Calculations on a sheet of PbCl2 (on the lattice of PbBr2) with PET-OMAD-S (machine-learned potential) (remark: without LO-TO splitting) yield a highest zone-center phonon of 167 cm-1.
Calculations on KZn4PO3 (P-6m2) with MACE-MPA-0 (machine-learned potential) (remark: without LO-TO splitting) yield a highest zone-center phonon of 543 cm-1.
Calculations on PtNiSi2 (Pmn2_1) (under uniaxial strain of +3% in the [010] direction) with vdW-DF-cx yield a calculated band gap of 0.0 eV.
With WC, we obtain for PbMgSeTe (P3m1) a volume of 35 Å³/atom.
With HSE06, we obtain for an isolated sheet of HfS3 (biaxially strained in plane by +1.6%) a calculated smallest direct gap of 2.069 eV.
With rev-vdW-DF2+U, we obtain for SrAl2ZrO6 (R32) an electron effective mass of 1.95 m_e.
Calculations on Sr2InPO6 (Fm-3m) with LDA (remark: without LO-TO splitting) yield a highest zone-center phonon of 856 cm-1.
With PET-OMat-S (machine-learned potential), we obtain for Ag (Fm-3m) a volume of 18 Å³/atom. Measurements on Ag (Fm-3m) find a volume of 17.06 Å³/atom (diffraction).
Calculations on Zn4Ga7Al (Amm2) with PET-OMat-S (machine-learned potential) yield a lowest optical phonon at the zone centre (negative if imaginary) of -29.35 cm⁻¹.
With PBE0@PBE, we obtain for LaLuAl2O6 (Fm-3m) a calculated smallest direct gap of 5.710 eV.
With PBEsol, we obtain for LaAlO3 (Imma) a lattice constant a of 5.339 Å, a lattice constant b of 7.539 Å, a lattice constant c of 5.362 Å, a density of 6.583 g/cm³, a mean distance to the nearest neighbour of 2.010 Å and a shortest distance from Al to another atom of 1.899 Å. As measured, LaAlO3 (rhombohedral perovskite, R-3c) has a density of 6.51 g/cm³.
Calculations on wurtzite AlAs with HSE06@PBE yield a calculated band gap of 2.4 eV. As measured, AlAs (phase not stated) has a band gap of 2.2 eV (at 0 or 4 K).
With PBE, we obtain for CuSe (Cmcm) (-0.8% biaxial strain in the (001) plane) a calculated band gap of 0.0 eV.
Calculations on δ-WN (under uniaxial strain of +3.6% in the [1-100] direction) with LDA (remark: doubtful) yield an energy relative to the unstrained cell of 21.62 meV/atom.
With LDA, we obtain for InGa2B3N6 (P3m1) (under an applied pressure of 4.5 GPa) a hole mass (harmonic mean over directions) of 1.038 m_e.
With PBE+D3(BJ), we obtain for BiAsSeTe2 (R3m) a volume of 28 Å³/atom.